Relaxed structures from a DFT study of interstitial Pd in SnO2 (P42/mnm)

They can include metastable forms and reference structures, such as a clean host or a free molecule. Learned potentials proposed many of the starting structures, and made any amorphous part.

A periodic cell (O48PdSn24), relaxed in r2SCAN with forces of up to 0.17 eV/Å left:
73
Lattice="9.5187 0 0 0 9.5187 0 0 0 9.6027" pbc="T T T"
Pd 2.392 0.001 0.005
O 6.34 1.473 0.003
O 1.26 1.698 0.01
O 3.322 3.324 0.002
O 8.092 3.325 0
Sn 0.018 4.755 -0.001
Sn 4.769 4.772 0.001
O 6.212 6.202 0
Sn 9.341 9.498 0.006
O 8.571 0.928 1.634
O 3.981 1.051 1.632
Sn 7.168 2.427 1.623
Sn 2.418 2.452 1.633
O 5.694 3.84 1.602
O 0.961 3.89 1.622
O 3.817 5.636 1.622
O 8.605 5.685 1.601
Sn 2.36 7.081 1.626
Sn 7.136 7.101 1.622
O 0.773 8.454 1.637
O 5.728 8.598 1.625
Sn 4.784 0.026 3.208
O 1.477 1.431 3.17
O 6.255 1.471 3.216
O 3.303 3.325 3.249
O 8.091 3.33 3.208
Sn 4.77 4.749 3.216
Sn 0.013 4.781 3.216
O 1.481 6.2 3.245
O 6.21 6.198 3.207
O 3.305 8.092 3.167
O 8.037 8.059 3.22
Sn 9.517 9.497 3.211
O 3.83 0.925 4.802
O 8.633 0.937 4.802
Sn 2.353 2.347 4.804
Sn 7.177 2.388 4.8
O 0.91 3.807 4.8
O 5.709 3.831 4.801
O 3.872 5.716 4.803
O 8.592 5.693 4.802
Sn 7.124 7.137 4.802
Sn 2.428 7.175 4.799
O 0.951 8.598 4.8
O 5.667 8.586 4.801
Sn 4.784 0.028 6.391
O 1.476 1.432 6.437
O 6.263 1.466 6.383
O 3.3 3.325 6.357
O 8.091 3.328 6.396
Sn 4.77 4.744 6.388
Sn 0.015 4.776 6.386
O 1.479 6.201 6.355
O 6.21 6.195 6.395
O 3.304 8.094 6.431
O 8.045 8.053 6.387
Sn -0.001 9.497 6.393
O 8.574 0.926 7.977
O 4.007 1.071 7.966
Sn 2.421 2.444 7.977
Sn 7.166 2.423 7.981
O 5.696 3.839 8.002
O 0.965 3.889 7.981
O 3.822 5.636 7.981
O 8.607 5.685 8.001
Sn 2.364 7.076 7.97
Sn 7.134 7.098 7.98
O 0.801 8.477 7.971
O 5.729 8.595 7.969
Sn 4.961 0.029 9.597
O 1.461 6.204 9.6
O 3.524 7.825 9.594
O 7.962 8.053 9.6
